DFT results

Within MACE-MPA-0 (machine-learned potential), HfAlN (P31m) (remark: without LO-TO splitting) is found to have a highest zone-center phonon frequency of 353 cm-1. Within PBE, rhombohedral InLuO$_3$ (R32) (in the unit cell of GaLuO$_3$) (remark: without LO-TO splitting) is found to have a highest zone-center phonon frequency of 691 cm-1. Within GFN1-xTB (tight binding), Al3InP4 (P-43m) (remark: without LO-TO splitting) is found to have a highest zone-center phonon frequency of 361 cm-1. tetragonal Li$_2$CdSiTe$_4$ (I$\bar{4}$) was studied in PET-OMAD-S (machine-learned potential) (remark: without LO-TO splitting), where its highest zone-center phonon frequency equals 355 cm-1. Within PET-OMat-S (machine-learned potential), orthorhombic ZnGa$_2$As$_2$ (Cmmm) (remark: without LO-TO splitting) is found to have a highest zone-center phonon frequency of 159 cm-1. Within r²SCAN, tetragonal CaSrO$_4$ (I422) ([001] axis strained uniaxially by +3%) (remark: without LO-TO splitting) is found to have a highest zone-center phonon frequency of 866 cm-1. alpha-silver aluminum oxide was studied in PET-OMat-S (machine-learned potential) (remark: without LO-TO splitting), where its highest zone-center phonon frequency equals 666 cm-1. As measured, it has a highest zone-centre phonon of 711 cm⁻¹ (3-layer polytype, powder, Raman). tetragonal Cu$_2$CdTiS$_4$ (I$\bar{4}$2m) ((110)-plane biaxial strain: -2.25%) was studied in PET-MAD-S 1.6 (machine-learned potential) (remark: without LO-TO splitting), where its highest zone-center phonon frequency equals 410 cm-1.